Simulation summary

| compound | space group | system | lab value | theory | volume [Å³/atom] |
|---|---|---|---|---|---|
| InScN$_{2}$ | P4/mmm | +2.4% uniaxial strain along [110] | - | DFT-LDA | 11.9 |
| HfCuSrO$_{4}$ | I4mm | at 10 GPa | - | GGA-PBEsol | 11.5 |
| ZrMoCN | P3m1 | -3% uniaxial strain along [0001] | - | DFT-LDA | 11.1 |
| PdNi | P4/mmm | P4/mmm order with 22% unlike pairs | - | MACE-MPA-0 (machine-learned potential) | 13.3 |
| V$_{3}$Al$_{3}$P$_{8}$ | P$\bar{6}$ | - | - | GGA-PBEsol | 19.5 |
| HfPbO$_{2}$S | P4/mmm | - | - | AM05 | 17.1 |
| SnHfMn$_{2}$O$_{6}$ | R3 | - | - | LDA+U | 11.6 |
| GaInSe$_{2}$ | R3m | +1.2% uniaxial strain along [11-20] | - | DFT-LDA | 25.9 |
| AlGa$_{3}$P$_{2}$As$_{2}$ | P$\bar{4}$m2 | - | - | SevenNet-l3i5 (machine-learned potential) | 22.2 |
| W$_{2}$Ca$_{3}$O$_{9}$ | R$\bar{3}$c | - | - | MACE-MPA-0 (machine-learned potential) | 13.2 |
| B3 aluminium arsenide | - | - | volume = 22.67 Å³/atom (diffraction) | r2SCAN meta-GGA | 22.9 |
| Al$_{2}$SbAs | Ima2 | - | - | PET-OMAD-S+D3(BJ) (machine-learned potential) | 25.1 |
| GaAlSb2 | P-4m2 | - | - | PET-OMat-S+D3(BJ) (machine-learned potential) | 29.0 |
| RhH$_{3}$ | R$\bar{3}$c | - | - | GGA-PBE | 6.8 |
| In$_{5}$PAs$_{2}$Sb$_{2}$ | Imm2 | +3% biaxial strain in the (001) plane | - | MACE-MPA-0+D3(BJ) (machine-learned potential) | 30.7 |
| SnTiSr$_{2}$O$_{6}$ | Fm$\bar{3}$m | at 3 GPa | - | MACE-MPA-0 (machine-learned potential) | 12.8 |
| Hg$_{4}$SSe$_{3}$ | P3m1 | -1.2% biaxial strain in the (0001) plane | - | GGA-PBEsol | 27.8 |
| Cd$_{2}$SSe | C2/m | -0.75% biaxial strain in the (100) plane | - | WC | 20.8 |
| beta-lithium aluminide | - | +1% biaxial strain in the (111) plane | - | MACE-MPA-0 (machine-learned potential) | 16.2 |
| Cr$_{2}$CuO$_{3}$ | C2/m | - | - | GGA-PBEsol | 10.0 |
| GaSc$_{5}$N$_{6}$ | C2/m | - | - | GGA-PBEsol | 10.9 |
| Al$_{2}$In$_{4}$P$_{3}$Sb$_{3}$ | Cm | -1.5% biaxial strain in the (001) plane | - | GGA-PBEsol | 27.3 |
| Sr2MnFe2O6 | C2/m | - | - | PBE+U | 14.2 |
| CsCl-type InPd | - | - | - | GGA-PBEsol | 17.1 |